Calculated properties

Compound	Symmetry	System	Theory	Remark	Result	expt.
cubic Sc₂AlGa	Fm3̄m	-	HSE06	-	density of states within about 0.2 eV of the Fermi energy 0.326 states/eV per atom; average Fermi velocity 4.586 10⁵ m/s; GH 41.98 GPa; VRH Young's modulus 107.1 GPa; elastic constant C11 96.72 GPa; elastic constant C12 70.68 GPa	-
rhombohedral Lu₂RhNi₃	R3̄m	-	PBEsol+SOC	-	density of states within about 0.2 eV of the Fermi energy 0.937 states/eV per atom	-
tetragonal NiHfN₂	I4₁/amd	-	r2SCAN	not the ground state; doubtful	density of states within about 0.2 eV of the Fermi energy 0.444 states/eV per atom	-
orthorhombic BaAgZn₂Ga	Imm2	at a pressure of 1 GPa	r2SCAN+SOC	-	density of states within about 0.2 eV of the Fermi energy 0.421 states/eV per atom	-
NbNiPt	C2/c	+1.5% biaxial strain in the (001) plane	HSEsol	-	density of states within about 0.2 eV of the Fermi energy 0.502 states/eV per atom; strain energy per atom 9.576 meV atom⁻¹; mean in-plane stress σ∥ (positive = tensile) 7.046 GPa	-
tetragonal Co₂FeAl	P4/mmm	-	r2SCAN	-	density of states within about 0.2 eV of the Fermi energy 0.237 states/eV per atom; average Fermi velocity 5.620 10⁵ m/s; degree of spin polarisation around EF 56.80 %; maximum spin magnetic moment on a single atom 2.982 μ_B	CoFe0.5Al0.5 (Pm-3m): ordered moment = 2.68 μB (film, 10 nm, for Fe, 300 K, XMCD sum rules)
PbO2	Fm-3m	-	PBEsol	-	density of states within about 0.2 eV of the Fermi energy 0.280 states/eV per atom; average Fermi velocity 2.144 10⁵ m/s; relative energy E_rel (reference: Pnnm structure) 81.86 meV atom⁻¹	-
FeCu2Ga4	I4/mmm	-	HSE06	doubtful: a missing or small moment may come from starting with too little spin, or none	density of states within about 0.2 eV of the Fermi energy 0.309 states/eV per atom	-